First-principles data

| Formula | Symmetry | Case | Theory | Remark | Theoretical band gap [eV] | observed |
|---|---|---|---|---|---|---|
| Li6CdCl8 | Fm-3m | - | RPBE | - | 4.37 | - |
| MgZn7O8 | R3m | -1% biaxial strain in the (10-10) plane | LDA | - | 0.67 | - |
| AlBN2 | P3m1, No. 156 | ε_biax = -2.4% in the (0001) plane | GW (G₀W₀@PBE) | - | 5.22 | - |
| HgMgSeTe | R3m, No. 160 | - | HSE06@PBE | - | 1.02 | - |
| AgAs2Ga2 | Cmmm, No. 65 | - | PBE+D3 | - | 0.00 | - |
| Al7P3As2Sb2 | R3m | -1.5% biaxial strain in the (0001) plane | B3LYP | - | 1.41 | - |
| Ga2InN3 | P3m1, No. 156 | ε_biax = +1% in the (0001) plane | HSE06@PBE | - | 1.40 | - |
| cubic O2Zr | Fm-3m, No. 225 | - | HSE06 | - | 5.05 | band gap 5.8 eV (cubic fluorite, indirect) |
| Sn4SeSTe2 | P2/m | - | HSEsol | doubtful: the step to a band edge, which was taken from another method's bands, may not hold here | 0.00 | - |
| FeGeSc | P-62m, No. 189 | - | vdW-DF-C09 | - | 0.00 | - |
| ordered NiGa0.5Al0.5 | P4/mmm, No. 123 | (110) in-plane biaxial strain of +2%, no out-of-plane cell relaxation | PBE | - | 0.00 | - |
| ordered PdGe0.5Si0.5 | Pmn21, No. 31 | ε_biax = -3% in the (010) plane | r2SCAN | - | 0.00 | - |
| Ca3WO6 | P21/c | +1.6% biaxial strain in the (001) plane | HSE06@PBE | - | 4.90 | unstrained Ca3WO6 (P21/c): band gap 3.6 eV (powder, diffuse reflectance) |
| NiRu2 | P4/nmm, No. 129 | ε_biax = +1% in the (100) plane | r2SCAN | - | 0.00 | - |
| ordered W0.5Mo0.5Se2 | P-6m2, No. 187 | - | HSE06@PBE | - | 1.32 | W0.5Mo0.5Se2 (monolayer, P63/mmc): optical gap 1.57 eV (monolayer, 300 K, photoluminescence) |
| CCrNTa | Pmm2, No. 25 | at p = 4 GPa | r2SCAN | doubtful | 0.00 | - |
| Hf2O6SnSr | Amm2, No. 38 | - | vdW-DF | - | 3.46 | - |
| C3PbSi2 | P63mc, No. 186 | ε_biax = +1.5% in the (11-20) plane | PBEsol | - | 0.27 | - |
| Al8Co3Cu3Rh2 | Pmm2, No. 25 | - | PBEsol | - | 0.00 | - |
| GaLiSSe | P3m1, No. 156 | - | PBE+D3(BJ) | - | 0.00 | - |
| ISSb | Pnma, No. 62 | - | HSE06@PBE | - | 2.22 | band gap 1.89 eV (paraelectric orthorhombic Pnma, single crystal, 300 K, optical absorption spectroscopy) |
| HfSeSi | P4/nmm, No. 129 | - | PBE+D3(BJ)-ATM+SOC | - | 0.00 | - |
| S3Sb2 | R-3m, No. 166 | - | PBEsol0 | - | 1.04 | S3Sb2 (antimonite, Pnma): band gap 1.7 eV |
| Co3GeSi2 | Cmmm, No. 65 | - | PBEsol | - | 0.00 | - |